BaOSZn (Cmcm)
functional: DFT-r2SCAN
a-axis lattice constant: 3.952 Å
lattice parameter b: 12.915 Å
c-axis lattice parameter: 6.126 Å
measured: a = 3.962, b = 12.854, c = 6.117 Å (240 K, diffraction, on the paper's own axes)

otavite (CCdO3)
functional: r2SCAN+D4
a-axis lattice constant: 4.936 Å
c-axis lattice parameter: 16.190 Å
measured: a = 4.92, c = 16.295 Å (powder XRD)

O3Pb2 (P2_1/c)
functional: rev-vdW-DF2
a-axis lattice constant: 7.625 Å
lattice parameter b: 5.724 Å
c-axis lattice parameter: 7.869 Å
β: 112.87 degrees

EuMg2Sb2 (P-3m1)
functional: DFT-r2SCAN
a-axis lattice constant: 4.701 Å
c-axis lattice parameter: 7.661 Å
measured: a = 4.653, c = 7.667 Å (trigonal CaAl2Si2-type, single crystal, 6.6 K, single-crystal neutron diffraction)

GaMo4S8 (F-43m)
functional: HSE06+D3
a-axis lattice constant: 9.593 Å
measured: a = 9.74 Å (diffraction)

NaS2Yb (R-3m)
functional: revTPSS
a-axis lattice constant: 3.935 Å
c-axis lattice parameter: 19.786 Å
measured: a = 3.901, c = 19.736 Å (293 K, diffraction)

PdPb2 (I4/mcm)
functional: RPBE
a-axis lattice constant: 7.096 Å
c-axis lattice parameter: 6.023 Å
measured: a = 6.835, c = 5.821 Å (Fe2B type)

bixbyite In2O3
functional: PBE0
a-axis lattice constant: 10.136 Å
measured: a = 10.117 Å (cubic bixbyite)

orthorhombic LaO3Sc (Pnma)
functional: DFT-r2SCAN
a-axis lattice constant: 5.805 Å
lattice parameter b: 8.109 Å
c-axis lattice parameter: 5.690 Å
measured: a = 5.791, b = 8.095, c = 5.68 Å (diffraction, on the paper's own axes)

Tl2SnS3 (C2/m)
functional: PBE0
a-axis lattice constant: 24.077 Å
lattice parameter b: 3.863 Å
c-axis lattice parameter: 7.504 Å
β: 90.21 degrees

Sr3Cu2Sc2O5S2 (I4/mmm)
functional: PBE+D3
a-axis lattice constant: 4.061 Å
c-axis lattice parameter: 25.617 Å
measured: a = 4.076, c = 25.985 Å (diffraction)

FeI2 (P-3m1)
functional: BEEF-vdW
a-axis lattice constant: 4.129 Å
c-axis lattice parameter: 7.154 Å
measured: a = 4.04, c = 6.74 Å (CdI2 type)

BaB6 (Pm-3m)
functional: revTPSS
a-axis lattice constant: 4.248 Å
measured: a = 4.276 Å

fluorite O2U
functional: revPBE
a-axis lattice constant: 5.450 Å
measured: a = 5.46 Å (cubic, oxide formed on uranium at 140 C, X-ray powder diffraction)

CuCrO2 (R-3m)
functional: r2SCAN+rVV10
a-axis lattice constant: 2.943 Å
c-axis lattice parameter: 17.121 Å
measured: a = 2.973, c = 17.1 Å (diffraction)

orthorhombic Br3CsPb (Pnma)
functional: revPBE
a-axis lattice constant: 8.638 Å
lattice parameter b: 12.127 Å
c-axis lattice parameter: 8.497 Å
measured: a = 5.874 Å (perovskite, on the paper's own axes)

Bi4CsTe6 (C2/m)
functional: revPBE+D3
a-axis lattice constant: 51.315 Å
lattice parameter b: 4.349 Å
c-axis lattice parameter: 14.384 Å
β: 101.47 degrees
measured: a = 51.92, b = 4.402, c = 14.512 Å (single crystal, 293 K, single-crystal X-ray diffraction, on the paper's own axes)

AsBrHg3S4 (P6_3mc)
functional: HSEsol
a-axis lattice constant: 7.415 Å
c-axis lattice parameter: 9.437 Å
measured: a = 7.43, c = 9.364 Å (hexagonal)

delafossite CuLaO2 (R-3m)
functional: revPBE
a-axis lattice constant: 3.889 Å
c-axis lattice parameter: 17.176 Å
measured: a = 3.83, c = 17.1 Å (diffraction)

LuSi (Cmcm)
functional: r2SCAN0
a-axis lattice constant: 4.145 Å
lattice parameter b: 10.264 Å
c-axis lattice parameter: 3.754 Å
measured: a = 4.15, c = 3.75 Å (on the paper's own axes)

orpiment (As2S3)
functional: PBE0
a-axis lattice constant: 4.672 Å
lattice parameter b: 11.083 Å
c-axis lattice parameter: 12.066 Å
β: 112.50 degrees
measured: a = 4.263, b = 9.606, c = 12.184 Å (monoclinic alpha (orpiment), 300 K, P21/c setting, synchrotron powder XRD, on the paper's own axes)

InKSe2 (C2/c)
functional: PBE0
a-axis lattice constant: 11.566 Å
lattice parameter b: 11.576 Å
c-axis lattice parameter: 15.781 Å
β: 99.68 degrees

β-GeS2 (P21/c)
functional: r2SCAN+rVV10
a-axis lattice constant: 6.719 Å
lattice parameter b: 16.122 Å
c-axis lattice parameter: 11.445 Å
β: 90.79 degrees
measured: a = 6.695, b = 16.037, c = 11.423 Å (monoclinic layered, single crystal, 300 K, single-crystal X-ray diffraction, on the paper's own axes)

orthorhombic Ba2O4Si (Pnma)
functional: LAK
a-axis lattice constant: 7.571 Å
lattice parameter b: 5.860 Å
c-axis lattice parameter: 10.341 Å
measured: a = 7.507, b = 5.811, c = 10.22 Å (powder XRD, on the paper's own axes)